Calculated properties

compound & space group & case & functional & remark & result & experiment \\
\hline
Al$_2$V$_2$O$_7$ & C2/c & neutral vanadium-site vacancy, periodic cell with 44 atoms & DFT-HSE06 & - & theoretical E$_{gap}$ (HOMO-LUMO) 0.962 eV; net μ$_{spin}$ per cell 3 μ_B; largest on-site spin moment 0.766 μ_B & - \\
Hf$_2$Sn$_2$S$_3$Se$_5$ & P3m1 & As-on-Se substitution (site 3 of 5), 1 out of 15 & r²SCAN+D3(BJ) & - & theoretical E$_{gap}$ (HOMO-LUMO) 0.000 eV; theoretical width of the largest electronic gap close to E$_F$ 0.232 eV & - \\
CsMnTe2 & P-1 & neutral Te vacancy (3-fold site), 32-atom cell & DFT-r2SCAN & doubtful: the moment doesn't fit the electron count, so bands are partly filled on this k-mesh & theoretical E$_{gap}$ (HOMO-LUMO) 0.000 eV & - \\
ReOF$_2$ & - & two-dimensional crystal & DFT-HSE06 & doubtful: the k-points may have missed a band edge, or a crossing of bands & theoretical E$_{gap}$ (HOMO-LUMO) 0.050 eV & - \\
In3Ga21Te11BrS12 & P31m & - & MS-PBEl & - & theoretical E$_{gap}$ (HOMO-LUMO) 0.000 eV & - \\
Hf$_5$Se$_6$Te$_4$ & - & two-dimensional crystal & BEEF-vdW & - & theoretical E$_{gap}$ (HOMO-LUMO) 0.147 eV & - \\
Sn$_2$CN$_2$O & Pccn & Ge-on-N substitution, 1 out of 16 & DD-RSH-CAM & - & theoretical E$_{gap}$ (HOMO-LUMO) 1.028 eV; net μ$_{spin}$ per cell 1 μ_B; largest on-site spin moment 0.097 μ_B & - \\
In$_8$P$_5$Sb$_3$ & Pm & neutral P on the Sb site (site 2 of 3), periodic cell with 32 atoms & DFT-PBEsol & - & theoretical E$_{gap}$ (HOMO-LUMO) 0.000 eV & - \\
Cd2GeAs4 & Pnma & Mo substituting for Cd, 1 in 8 & M05-2X & doubtful: the moment doesn't fit the electron count, so bands are partly filled on this k-mesh & theoretical E$_{gap}$ (HOMO-LUMO) 0.000 eV; net μ$_{spin}$ per cell 1 μ_B; largest on-site spin moment 1.336 μ_B & - \\
ScGe$_2$TaO$_8$ & I-4 & W-on-Ta substitution, 1 out of 4 & DFT-PBEsol & - & theoretical E$_{gap}$ (HOMO-LUMO) 0.828 eV & - \\
HgSnAs$_2$ & I-42d & neutral As on the Hg site, periodic cell with 32 atoms & DFT (LDA) & - & theoretical E$_{gap}$ (HOMO-LUMO) 0.000 eV & - \\
Hf$_3$Zr$_2$S$_9$Te & - & two-dimensional crystal & HLE17 & - & theoretical E$_{gap}$ (HOMO-LUMO) 0.191 eV & - \\
In$_3$AlAs$_2$Sb$_2$ & R3m & Mg-on-In substitution (next to 4 Sb), x_Mg = 8.33% & DFT-PBEsol & - & theoretical E$_{gap}$ (HOMO-LUMO) 0.000 eV & - \\
ZnN$_6$ & C2 & As-on-Zn substitution, 1 out of 4 & DFT-HSE06 & - & theoretical E$_{gap}$ (HOMO-LUMO) 2.007 eV; net μ$_{spin}$ per cell 1 μ_B; largest on-site spin moment 0.256 μ_B & - \\
wolframite-type magnesium molybdate & P2/c & Zr-on-Mo substitution, x_Zr = 25% & WC & - & theoretical E$_{gap}$ (HOMO-LUMO) 0.230 eV & - \\
Sn2GeSi5 & Cmm2 & neutral Sn-on-Ge antisite, 32-atom cell & DFT (LDA) & - & theoretical E$_{gap}$ (HOMO-LUMO) 0.139 eV & - \\
indium(III) nitride & F-43m & Nb-on-In substitution, 1 out of 16 & LDA+U & doubtful: the moment doesn't fit the electron count, so bands are partly filled on this k-mesh & theoretical E$_{gap}$ (HOMO-LUMO) 0.000 eV & - \\
Sc$_4$In$_3$AlN$_8$ & R3m & Hf-on-Sc substitution (site 1 of 4), x_Hf = 25% & r²SCAN+SOC & - & theoretical E$_{gap}$ (HOMO-LUMO) 0.000 eV & - \\
HfTi$_2$SnS$_8$ & P3m1 & As-on-S substitution (site 6 of 8), 1 out of 24 & optB88-vdW & - & theoretical E$_{gap}$ (HOMO-LUMO) 0.000 eV & - \\
dilithium cuprate & C2/m & - & DFT-HSE06 & - & theoretical E$_{gap}$ (HOMO-LUMO) 2.937 eV; largest on-site spin moment 0.705 μ_B & Li2CuO2 (Immm): ordered moment = 0.96 μB (for Cu, with the whole moment ascribed to copper, at 1.5 K, by neutron diffraction, on a powder) \\
Si$_{13}$C & Imm2 & - & DFT (LDA) & - & theoretical E$_{gap}$ (HOMO-LUMO) 0.000 eV & - \\
cubic antiperovskite Ca3GeO & Pm-3m & - & SCAN & - & theoretical E$_{gap}$ (HOMO-LUMO) 0.184 eV & - \\
Ge5Si & P31m & As substituting for Si, 8.33% As & DFT-r2SCAN & - & theoretical E$_{gap}$ (HOMO-LUMO) 0.000 eV & - \\
rhombohedral arsenic(III) telluride & - & Si-on-As substitution, 1 out of 14 & HSE06+D3(BJ) & - & theoretical E$_{gap}$ (HOMO-LUMO) 0.000 eV & - \\